At the vdW-DF level, zinc silicon nitride (ZnSiN2) [P-6m2] shows a volume of 12.5 Å³/atom.

According to DFT-PBEsol, LuGaO3 [P63/mmc] (-0.5% biaxial strain in the (0001) plane) has a total energy per atom referenced to zero strain of 0.499 meV per atom and an average of the two in-plane principal stresses (tension taken as positive) of -1.218 GPa.

At the MACE-MPA-0 (machine-learned potential) level, Pt2Co21B6 [Fm-3m] shows a bulk elastic modulus of 244 GPa.

According to DFT-PBEsol, Ga4AlP5 [R3m] (+6.75% shear strain between [11-20] and [1-100]) has a directionally averaged hole effective mass (harmonic mean) of 0.235 m₀, a total energy per atom referenced to zero strain of 16.09 meV per atom and a shear stress σs of 3.770 GPa.

According to DFT-PBE, PbCdTe2 [P3m1] (at 0.5 GPa) has a computed E_gap of 0.59 eV.

At the optB88-vdW level, Cu3CTe [Pmmm] shows an electronic density of states near the Fermi level (within about 0.2 eV) of 0.685 states/eV per atom.

According to RPBE, an isolated sheet of NbSTe (remark: doubtful) has a work function of 4.84 eV.

According to SevenNet-l3i5 (machine-learned potential), Au3NiCu4Sn4 [Amm2] has a bulk elastic modulus of 98 GPa.

According to TPSS, WZ aluminium arsenide has a bulk elastic modulus of 71 GPa. Measurements on AlAs (zincblende, F-43m) find a bulk modulus of 77 GPa.

At the PET-OMat-S (machine-learned potential) level, LiIrIn2 [Fm-3m] shows a volume of 17.5 Å³/atom. Measurements on it find a volume of 16.88 Å³/atom (diffraction).

According to DFT-PBEsol, sigma-phase Ta2Al has a lattice constant a of 9.852 Å, a cell length c of 5.166 Å, a calculated density of 12.88 g/cc, a mean distance to the closest neighbouring atom of 2.641 Å, a shortest Ta nearest-neighbour distance of 2.564 Å and a longest Ta bond length in the first coordination shell of 3.279 Å. Experiment gives it a = 9.828, c = 5.232 Å (Nb2Al type) and a density of 12.774 g/cm³ (X-ray).

At the LDA+SOC level, Nb2CAs MAX phase (+2.4% biaxial strain in the (0001) plane, other dimensions held) shows an electronic density of states near the Fermi level (within about 0.2 eV) of 0.353 states/eV per atom.

According to DFT-r2SCAN, V2MoRu [Fm-3m] (remark: without LO-TO splitting) has a highest-frequency Γ mode without LO–TO splitting of 255 cm-1.

At the rev-vdW-DF2 level, boron nitride (BN) [P-6m2] (+3% biaxial strain in the (0001) plane) shows a volume of 9.4 Å³/atom. Experiment gives unstrained BN (F-43m) a volume of 5.91 Å³/atom (diffraction).

According to DFT-PBEsol, tantalum dioxide bromide (TaO2Br) [P4/mmm] (remark: doubtful) has a directionally averaged hole effective mass (harmonic mean) of 1.770 m₀.

According to DFT-PBEsol, WReS4 [P-6m2] has an electronic density of states near the Fermi level (within about 0.2 eV) of 0.570 states/eV per atom.

According to DFT-r2SCAN, PdAu6CuIn2 [P3m1] (remark: doubtful) has an electronic density of states near the Fermi level (within about 0.2 eV) of 0.331 states/eV per atom.

At the DFT-PBE level, PdNi3SiGe3 [Pm] shows an electronic density of states near the Fermi level (within about 0.2 eV) of 0.307 states/eV per atom.

At the MACE-MPA-0 (machine-learned potential) level, Mo2Cr [P-3m1] shows a formation energy of 0.42 eV atom⁻¹.

According to DFT-PBE, Li2RhPtGa4 [R-3m] (+2% biaxial strain in the (0001) plane) has an electronic density of states near the Fermi level (within about 0.2 eV) of 0.329 states/eV per atom, a total energy per atom referenced to zero strain of 7.062 meV per atom and an average of the two in-plane principal stresses (tension taken as positive) of 3.873 GPa.

According to PBEsol+D3(BJ), Na2LiF3 [P-3m1] (-2% biaxial strain in the (0001) plane) (remark: without LO-TO splitting) has a highest-frequency Γ mode without LO–TO splitting of 546 cm-1.

According to DFT-PBEsol, SrCo2ZrO6 [P4/mmm] (at 6 GPa) has a computed E_gap of 0.00 eV.

According to MACE-MPA-0 (machine-learned potential), Ga2Al3N4As [R3m] has a formation energy of -0.82 eV atom⁻¹.

According to DFT (LDA), Ti3Co3Ge2Si [P-62m] (+1% biaxial strain in the (0001) plane) has a net spin moment of 0.11 μ_B/atom.